HSE06 gives NaMnF4 (space group C2/c, No. 15) a cell volume per atom of 13.7 Å3/atom. As measured, NaMnF4 (P21/c) has a volume of 12.78 Å³/atom (diffraction). r²SCAN predicts that W3GeSi5 (space group I4mm, No. 107) has a bulk elastic modulus of 226 GPa. r²SCAN predicts that TmMn6Ga6 (space group Amm2) (remark: 4f moments left out) has a maximum atomic magnetic moment μ_max of 3.38 Bohr magnetons, a J_s of 0.00 T, an absolute spin polarisation at the Fermi level of 0.0 % and a ferromagnetic stabilization energy relative to the lowest competing magnetic order of -113.7 meV per magnetic atom. r2SCAN+rVV10 gives Cs2HgSiO4 (space group C2, No. 5) a rigidity modulus of 17 GPa and an elastic modulus (E) of 47 GPa. HSE06 predicts that Cs2CuAuI6 (space group I4/mmm, No. 139) has a calculated electronic band gap of 1.07 eV. HSE06 gives Cs2SnF6 (space group P-3m1) a calculated direct band gap of 8.13 eV. r²SCAN gives rhodochrosite (manganese carbonate) (space group R-3c, No. 167) a total magnetic moment per atom of 0.00 μB/atom. r²SCAN predicts that V2Os3Si (space group P-3m1, No. 164) has a ρ of 14.68 g/cc, a decomposition energy ΔE_d (compound minus competing phases) of 12 meV atom⁻¹, a cohesive energy per atom of 6.78 eV atom⁻¹ and an electronic density of states at the Fermi level N(E_F) of 0.58 per eV per atom. r²SCAN gives Na4IrO4 (space group I4/m, No. 87) a ρ of 4.87 g/cc, a decomposition energy ΔE_d (compound minus competing phases) of -36 meV atom⁻¹ and a cohesive energy per atom of 3.97 eV atom⁻¹. HSE06 predicts that Li7Si2O6(AsO4) (space group Cm, No. 8) has a calculated electronic band gap of 6.66 eV. r²SCAN predicts that Ta3Os (space group Fm-3m, No. 225) has a cell volume per atom of 16.7 Å3/atom. PBE gives bismuth triiodide (BiI3) (space group P6322, No. 182) a calculated electronic band gap of 1.25 eV. Experimentally, BiI3 (R-3) has a band gap of 1.7 eV.